Calculated properties

When Ti10Mn8FeNi (I4/mmm, no. 139) is calculated with DFT-PBEsol, the bulk modulus is 198 GPa.
When BaAu3Ni2 (P6/mmm, no. 191) is calculated with SG4, the density of states within about 0.2 eV of the Fermi level is 0.636 states/eV per atom.
When AgAuSrO2 (C2/c, no. 15) is calculated with DFT-PBEsol, the hole mass (harmonic mean over directions) is 0.454 m_e.
We ran PET-OMat-S (machine-learned potential) on Co2Au5Si (Pbam) and found that its bulk modulus is 132 GPa.
We ran DFT-r2SCAN on SrLaPt2P2 (P-3m1) and found that its formation energy is -1.4 eV per atom.
We ran PBEsol+D3(BJ) on Li2S (P6_3/mmc, no. 194) and found that its transverse speed of sound in a polycrystal is 3.993 km/s and its elastic Debye temperature is 538.0 K.
When ZrRh2Sn (Fm-3m, no. 225) (cell parameters taken from ZrCo2Sn) is calculated with DFT-r2SCAN, the density of states within about 0.2 eV of the Fermi level is 0.810 states/eV per atom and the mean Fermi velocity is 3.231 10⁵ m/s.
When Ti4WCu3 (P4/mmm, no. 123) ((100) in-plane biaxial strain of -4.5%) is calculated with CHGNet 0.3.0 (machine-learned potential), the energy relative to the unstrained cell is 10.39 meV/atom and the mean in-plane stress, positive in tension is -2.255 GPa.
We ran DFT-PBEsol on Sr2Pt4Si3 (I-4m2, no. 119) (under biaxial strain of -3% in the (100) plane, other dimensions fixed) and found that its density of states within about 0.2 eV of the Fermi level is 0.556 states/eV per atom, its energy relative to the unstrained cell is 32.19 meV/atom and its mean in-plane stress, positive in tension is -9.610 GPa.
When Cd2HgZnS4 (Pm) is calculated with HSE06@PBE, the calculated band gap is 1.7 eV.
When Ir8Li3HgGe4 (I4/mmm, no. 139) is calculated with DFT-HSE06, the volume is 14 Å³ per atom.
We ran SevenNet-l3i5 (machine-learned potential) on Au2Ag3 (I4/mmm, no. 139) and found that its bulk modulus is 113 GPa.
We ran DFT-HSE06 on C4H12I4N2 (P-1, no. 2) (under 6 GPa pressure) and found that its volume is 12 Å³ per atom. In experiments on C4H12I4N2 (P-1) at ambient pressure, the volume is 14.74 Å³/atom (295 K, diffraction).
We ran PET-OMAD-S (machine-learned potential) on Ca2ZnAsSb (Cmc2_1, no. 36) and found that its bulk modulus is 45 GPa.
We ran DFT-PBEsol on BaCa5ZrO8 (Immm, no. 71) and found that its formation energy is -3.1 eV per atom.
When VFe2Pd6 (Fmmm, no. 69) is calculated with BEEF-vdW (remark: doubtful), the density of states within about 0.2 eV of the Fermi level is 0.801 states/eV per atom, the spin polarisation near the Fermi level is -51.04 % and the largest spin moment on one atom is 2.892 μB.